Computed values

| formula | symmetry | case | theory | result | measured |
|---|---|---|---|---|---|
| ordered In0.75Ga0.25Se0.75S0.25 | - | free-standing 2D crystal, under an in-plane biaxial strain of +1.5% | PBEsol | lowest ω_opt(Γ) (< 0 if imaginary) 41.39 1/cm | - |
| ordered CdSe0.2Te0.8 | C2/m | - | PBE | atomic volume 27.6 Å³ per atom | - |
| ordered Nb0.5Ta0.5Se0.5Te1.5 | P3m1 | - | PBEsol | D(E) averaged from about 0.2 eV below to about 0.2 eV above E_F 1.001 states/eV per atom | - |
| HfZr2TaMo2 | Imm2 | +1.5% biaxial strain in the (001) plane | PBEsol | atomic volume 19.2 Å³ per atom | - |
| TaVMoSi6 | P2 | - | r²SCAN | D(E) averaged from about 0.2 eV below to about 0.2 eV above E_F 0.372 states/eV per atom | - |
| ordered Hf0.5Ti0.5Mo0.5W0.5O4 | Pmmm | -1% biaxial strain parallel to (100) | PBE | spin polarization ratio near the Fermi energy 37.57 %; maximum local spin moment 1.512 Bohr magnetons; elastic strain energy 2.644 meV atom⁻¹; half-trace of the in-plane stress tensor (compression negative) -3.292 GPa | - |
| SmMn2Si2 | I4/mmm | -3% biaxial strain in the (001) plane, other dimensions held | MACE-MPA-0 (machine-learned potential) | lowest ω_opt(Γ) (< 0 if imaginary) 158.2 1/cm | - |
| In2GaSb3 | P3m1 | - | PET-OMat-S (machine-learned potential) | atomic volume 34.4 Å³ per atom | - |
| spinel tin nitride | - | at p = 3 GPa | HSE06@PBE | computed E_gap 1.70 eV | Sn3N4 (γ, spinel, Fd-3m) at ambient pressure: band gap 1.55 eV |
| beta-silicon nitride | - | initial space group P63/m | PBEsol | D_calc 3.151 g/cc; average distance from each atom to its closest neighbor 1.741 Å; unit-cell parameter a 7.648 Å; length of lattice vector c 2.919 Å; shortest interatomic distance involving Si 1.738 Å | density 3.19 g/cm³ (β, hexagonal, theoretical density), a = 7.603, c = 2.909 Å (β) |
| Ba4Hf3ZrS12 | P-1 | -1% uniaxial strain along [001] | PET-OMat-S+D3(BJ) (machine-learned potential) | atomic volume 24.2 Å³ per atom | - |
| Co2NiPt | I4/mmm | - | PBE | atomic volume 12.2 Å³ per atom | - |
| Ba2CaAs2 | Cmc21 | +2.4% biaxial strain parallel to (001) | PBEsol | atomic volume 35.3 Å³ per atom | - |
| cubic lead titanate | Pm-3m | - | WC | computed E_g (direct) 1.625 eV | - |
| c-hafnium oxide | - | - | GW (G0W0 from PBE) | computed E_g (direct) 5.354 eV | HfO2 (monoclinic, P21/c): smallest direct gap 5.61 eV (powder, 300 K, diffuse reflectance) |
| Sc4InAl2N7 | R3m | [1-100] axis strained uniaxially by +1.5% | PBE | elastic strain energy 2.231 meV atom⁻¹; uniaxial normal stress (compression negative) 4.463 GPa | - |